Task: estimate the PET-OMAD-S (machine-learned potential) result for Au7Pd (Cmmm) (-3% uniaxial strain along [100]).
Answer: volume per atom 16.5 Å3/atom

Q: What does PBE give for HfNiSb (Pnma)?
A: The formation enthalpy is -0.51 eV per atom.

Q: What does PET-OMAD-S (machine-learned potential) give for InN5Sc3Y (I4mm) (remark: without LO-TO splitting)?
A: The ω_max(Γ) is 639 cm^-1.

Q: What does LDA give for BaO6PbSn2 (I4mm)?
A: The m_e* is 0.21 m_0.

Q: What does LDA give for AlAs3B2 (P-6m2)?
A: The D(E) averaged from about 0.4 eV below to about 0.4 eV above E_F is 0.265 states/eV per atom.

Q: What does MS2 give for Ge2PbSi (R3m)?
A: The D(E) averaged from about 0.2 eV below to about 0.2 eV above E_F is 0.118 states/eV per atom.

Task: estimate the LDA result for BaSrZr2O6 (Amm2) (remark: doubtful: it includes the strain energy of another functional's geometry).
Answer: formation enthalpy -3.63 eV per atom

Q: What does PBE0@PBE give for GeSi2N4 (P21/m) (+1% biaxial strain in the (100) plane)?
A: The calculated band gap is 5.51 eV.

Task: estimate the PBEsol result for Hf3AuZn2 (P-3m1) (+3% uniaxial strain along [0001]).
Answer: D(E) averaged from about 0.2 eV below to about 0.2 eV above E_F 0.884 states/eV per atom, strain energy 5.200 meV/atom and uniaxial stress (tension positive) 3.176 GPa

Q: What does r2SCAN+D3(BJ) give for SnCdO2 (Pm) (at 16 GPa)?
A: The ρ is 8.428 g/cm3, the mean nearest-neighbour distance is 2.114 Å and the mean distance d_avg of the 4 nearest atoms from the Cd site is 2.316 Å.

Q: What does EDIP (force field) give for silicon (Si) (Ia-3) (at 3 GPa)?
A: The volume per atom is 18.3 Å3/atom.
In experiments on Si (Ia-3) at ambient pressure, the volume is 18.26 Å³/atom (diffraction).

Task: estimate the PBE result for CaMg2As2 (P-3m1).
Answer: G_VRH 35.88 GPa, polycrystalline Young's modulus (Hill) 86.94 GPa, stiffness matrix element C11 101.9 GPa, stiffness matrix element C12 33.07 GPa and stiffness matrix element C13 24.75 GPa

Task: estimate the PBE result for Ba3Co4Sn4 (I-43m).
Answer: formation enthalpy -0.22 eV per atom

Q: What does rigid-ion Morse (force field) give for BaSrCaMgSn2O8 (P3m1)?
A: The volume per atom is 15.5 Å3/atom.

Q: What does MACE-MPA-0 (machine-learned potential) give for Au2MgP (Cmcm) (remark: doubtful: it relaxed to a cell whose proportions differ from the given one's by over 8%)?
A: The formation enthalpy is -0.23 eV per atom.

Task: estimate the r2SCAN+rVV10 result for Al2N3Y (P-3m1).
Answer: lowest q = 0 optical phonon frequency ν_opt (minus sign if imaginary) 143.6 cm^-1

Q: What does MACE-MPA-0 (machine-learned potential) give for SSe6Zn7 (Imm2)?
A: The volume per atom is 23.2 Å3/atom.

Task: estimate the revPBE+D3(BJ) result for GeSi3C3Sn (P3m1) (+0.5% uniaxial strain along [1-100]).
Answer: D(E) averaged from about 0.2 eV below to about 0.2 eV above E_F 0.164 states/eV per atom

Q: What does PBEsol give for TiNbGe2Si2 (C2)?
A: The volume per atom is 14.9 Å3/atom.

Task: estimate the PBEsol result for CdS2Sn (P4/mmm) (+2% uniaxial strain along [100]).
Answer: volume per atom 21.7 Å3/atom

Task: estimate the MACE-MPA-0 (machine-learned potential) result for As2O6Sr (P-31m).
Answer: bulk modulus B_0 110 GPa

Q: What does PET-OMat-S+D3(BJ) (machine-learned potential) give for Mo4Se5Te3 (P3m1)?
A: The bulk modulus B_0 is 50 GPa.

Q: What does PBE give for CInMn3 (Pm-3m) (on the lattice of Ti3InC)?
A: The magnetic moment is 1.93 μ_B/atom.

Task: estimate the PBE result for ordered Ba0.5Sr0.5ZnGe (P-6m2).
Answer: stiffness matrix element C33 70.60 GPa and stiffness matrix element C44 22.56 GPa